{"formula": "NaCaAs", "sg": "No. 216", "xc": "r2SCAN+rVV10", "magnetic moment [μB/atom]": 0.0}
{"formula": "CoHf(BO3)2", "sg": "R-3", "xc": "r2SCAN+U", "magnetic moment [μB/atom]": 0.0}
{"formula": "SiS2-type BeI₂", "xc": "r2SCAN+rVV10", "magnetic moment [μB/atom]": 0.0}
{"formula": "GdMg₂P₂", "sg": "No. 164", "xc": "r2SCAN", "magnetic moment [μB/atom]": 0.0}
{"formula": "MnCoRhGe", "sg": "F-43m", "xc": "PBE", "magnetic moment [μB/atom]": 1.2, "measured": "saturation moment per atom 1.225 μB (LiMgPdSn-type (Y-type) cubic Heusler, 5 K, vibrating sample magnetometry up to 50 kOe)"}
{"formula": "Cr₃C₂", "sg": "No. 62", "xc": "r2SCAN", "magnetic moment [μB/atom]": 0.0}
{"formula": "Sr2MnO4F2·H2O", "sg": "P-421m", "xc": "r2SCAN+U", "remark": "the magnetic order is undecided", "magnetic moment [μB/atom]": 0.0}
{"formula": "BaSrSF₂", "sg": "No. 129", "xc": "r2SCAN+rVV10", "magnetic moment [μB/atom]": 0.0}
{"formula": "SnSi₂O₅", "sg": "No. 15", "xc": "r2SCAN", "magnetic moment [μB/atom]": 0.0}
{"formula": "TiVO4", "sg": "Imm2", "xc": "r2SCAN+rVV10", "magnetic moment [μB/atom]": 0.2}
{"formula": "Ba₂LaBiO₆", "sg": "No. 14", "xc": "PBE", "magnetic moment [μB/atom]": 0.0}
{"formula": "sulvanite Cu3NbS4", "sg": "P-43m", "xc": "r2SCAN+rVV10", "magnetic moment [μB/atom]": 0.0}
{"formula": "MnO", "sg": "No. 1", "xc": "r2SCAN+U", "magnetic moment [μB/atom]": 0.3}
{"formula": "Cs₂Rb₃Li₂F₇", "sg": "No. 139", "xc": "r2SCAN+rVV10", "magnetic moment [μB/atom]": 0.0}
{"formula": "SrSnS₃", "sg": "No. 62", "xc": "PBE", "magnetic moment [μB/atom]": 0.0}
{"formula": "cubic perovskite BaGeO₃", "xc": "r2SCAN", "magnetic moment [μB/atom]": 0.0}
{"formula": "Pb₂HgF₆", "sg": "No. 189", "xc": "r2SCAN", "magnetic moment [μB/atom]": 0.0}
{"formula": "VO(SO₄)", "sg": "No. 85", "xc": "PBE", "magnetic moment [μB/atom]": 0.1}
{"formula": "La₃IrSi", "sg": "No. 26", "xc": "PBE", "magnetic moment [μB/atom]": 0.0}
{"formula": "KMgSn", "sg": "No. 129", "xc": "r2SCAN", "magnetic moment [μB/atom]": 0.0}
{"formula": "EuBeSiO₄", "sg": "No. 82", "xc": "r2SCAN+rVV10", "magnetic moment [μB/atom]": 1.0}
{"formula": "Sc₇Zr₂Cl₁₁", "sg": "No. 38", "xc": "r2SCAN", "magnetic moment [μB/atom]": 0.0}
{"formula": "TlFeCrF₆", "sg": "No. 119", "xc": "PBE+U", "magnetic moment [μB/atom]": 0.8}
{"formula": "LuHfNbO₆", "sg": "No. 1", "xc": "r2SCAN", "magnetic moment [μB/atom]": 0.0}